Simulation summary

We ran DFT-HSE06 on CsPd2Te3 in P-3m1 and found that its theoretical energy band gap is 0.75 eV.

We ran r2SCAN+rVV10 on OSTi in P2₁/m, #11 and found that its theoretical energy band gap is 0.87 eV.

When C₂₄H₁₈Cl₂N₄O₂ in P-1, #2 is calculated with DFT-HSE06, the theoretical energy band gap is 1.97 eV.

When CaFe4Si6 in I-42m is calculated with DFT-r2SCAN, the theoretical energy band gap is 0.16 eV.

When Cr₂RhTe₄ in Fdd2, #43 is calculated with DFT-HSE06, the theoretical energy band gap is 0.00 eV.

When C14 Mn₂Ti is calculated with DFT-r2SCAN, the theoretical energy band gap is 0.00 eV.

When FeNb3(PO4)6 in R3 is calculated with DFT-HSE06, the theoretical energy band gap is 4.43 eV.

When defect chalcopyrite zinc indium telluride is calculated with DFT-HSE06, the theoretical energy band gap is 1.73 eV. When ZnIn2Te4 (I-4) is measured, the band gap is 1.4 eV (roughly, a direct gap, at an unstated temperature, by optical absorption).

We ran DFT-HSE06 on Cl₆Cs₂Th in P-3m1, #164 and found that its theoretical energy band gap is 6.34 eV.

When Cl₈Fe₂Rb₃ in C2/m, #12 is calculated with DFT-HSE06, the theoretical energy band gap is 0.05 eV.

When NbI₅ (niobium pentaiodide) in P2₁/c, #14 is calculated with r2SCAN+rVV10, the theoretical energy band gap is 0.69 eV. Experiment gives NbI5 (phase not stated) a band gap of 1.0 eV.

We ran DFT-HSE06 on Br₉Mn₂NaRb₃ in P-3m1, #164 and found that its theoretical energy band gap is 0.00 eV.